DFT results

Formula; Symmetry; System; expt.; Functional; Remark; Result
Zn₄HgS₅; I4̄; -; -; HSE06; -; "calculated widest gap near the Fermi level 2.576 eV; calculated gap between filled and empty levels 2.576 eV"
Sr8AuAs5; I-4; Ba substituting for Sr (site 2 of 2), 1 in 16; -; r²SCAN0; -; "calculated widest gap near the Fermi level 2.262 eV; calculated gap between filled and empty levels 2.262 eV"
CdZn3Si2O8; Imm2; Sn substituting for Si, 1 in 4; -; PBEsol; -; "calculated widest gap near the Fermi level 1.275 eV; calculated gap between filled and empty levels 1.275 eV"
Zn₂Hg₃Te₅; F222; -; -; HSE06; -; "calculated widest gap near the Fermi level 0.653 eV; calculated gap between filled and empty levels 0.653 eV"
AgGeTaO₅; C2/c; Hᵢ⁰ center, supercell size: 32 atoms; -; PBEsol; -; "calculated widest gap near the Fermi level 1.986 eV; calculated gap between filled and empty levels 0.000 eV"
chalcopyrite zinc silicon diarsenide; -; -; band gap 1.7 eV; PBEsol; -; "calculated widest gap near the Fermi level 1.009 eV; calculated gap between filled and empty levels 1.009 eV"
RbCl₂; I4/mmm; -; -; LDA; -; "calculated widest gap near the Fermi level 2.235 eV; calculated gap between filled and empty levels 2.235 eV"
Ca3SbBr3; Pm-3m; neutral Br-on-Sb antisite, 28-atom cell; -; PBEsol; -; "calculated widest gap near the Fermi level 1.766 eV; calculated gap between filled and empty levels 0.000 eV"
corundum-type In2O3; R-3c; Bi substituting for In, 1 in 16; undoped In2O3 (corundum (α), R-3c): optical gap 3.7 eV; r²SCAN; -; "calculated widest gap near the Fermi level 1.313 eV; calculated gap between filled and empty levels 1.313 eV"
Pt₃SnS₈; -; Pt_{S}⁰ center (site 1 of 4) in a sheet, supercell size: 36 atoms; -; HSE03+SOC; -; "calculated widest gap near the Fermi level 2.048 eV; calculated gap between filled and empty levels 2.048 eV"
Lu4Zr3O12; P-1; -; -; rMS-RPBEl; -; "calculated widest gap near the Fermi level 4.476 eV; calculated gap between filled and empty levels 4.476 eV"
MgGeAs2; I-42d; In substituting for Ge, 1 in 8; -; r²SCAN+D3(BJ); -; "calculated widest gap near the Fermi level 1.145 eV; calculated gap between filled and empty levels 0.000 eV"
anti-bixbyite trizinc dinitride; -; -; Zn3N2 (Ia-3): optical gap 1.25 eV (film, optical transmission); HSE06; -; "calculated widest gap near the Fermi level 0.890 eV; calculated gap between filled and empty levels 0.890 eV"
VZn₂AcN₄; I4̄2m; -; -; HSE06; -; "calculated widest gap near the Fermi level 2.383 eV; calculated gap between filled and empty levels 2.383 eV"
ZnSbI; Cmcm; Znᵢ⁰ center, supercell size: 30 atoms; -; HSE06+D3(BJ); -; "calculated widest gap near the Fermi level 1.148 eV; calculated gap between filled and empty levels 1.148 eV"
In₈Te₂Se₃S₃; -; As_{Se} center (site 3 of 3) in a sheet, substituted fraction x = 1/6; -; r²SCAN+rVV10; -; "calculated widest gap near the Fermi level 1.531 eV; calculated gap between filled and empty levels 0.000 eV"
hexagonal dilithium peroxide; P6₃/mmc; Pb_{Li} center (site 1 of 2), substituted fraction x = 1/36; undoped LiO (P63/mmc): optical gap 3.0 eV (powder, 295 K, UV/Vis diffuse reflectance); TPSSh; -; "calculated widest gap near the Fermi level 2.061 eV; calculated gap between filled and empty levels 0.000 eV; net spin moment of the cell 1 μB; largest spin moment on one atom 0.082 μB"
CsAcS2; R-3m; As substituting for S, 1 in 14; -; DD-r²SCANH; doubtful; calculated widest gap near the Fermi level 2.050 eV
SrHOBr; C2/m; N_{O} center, substituted fraction x = 1/8; -; r²SCAN; -; "calculated widest gap near the Fermi level 2.293 eV; calculated gap between filled and empty levels 1.524 eV"
enargite-type copper(I) tetrathiophosphate; -; B_{P} center, substituted fraction x = 1/4; -; r²SCAN; -; "calculated widest gap near the Fermi level 1.347 eV; calculated gap between filled and empty levels 0.000 eV"
KCrC₄H₄O₁₀; C2/m; v_{O}⁰ center (site 3 of 3), supercell size: 40 atoms; -; HSE06; -; "calculated widest gap near the Fermi level 2.820 eV; calculated gap between filled and empty levels 2.820 eV; net spin moment of the cell 6 μB; largest spin moment on one atom 2.896 μB"
ZnBe₃Te₄; P4̄3m; As_{Te} center, substituted fraction x = 1/32; -; OFR2; -; "calculated widest gap near the Fermi level 1.984 eV; calculated gap between filled and empty levels 0.000 eV"
VSc₂O₅; I4̄; -; -; r²SCAN+rVV10; -; "calculated widest gap near the Fermi level 1.803 eV; calculated gap between filled and empty levels 0.126 eV"
MgCu2P2O8; P1; Ge substituting for P (site 2 of 2), 1 in 8; -; HSE06; -; "calculated widest gap near the Fermi level 1.819 eV; calculated gap between filled and empty levels 1.819 eV; net spin moment of the cell 1 μB; largest spin moment on one atom 0.802 μB"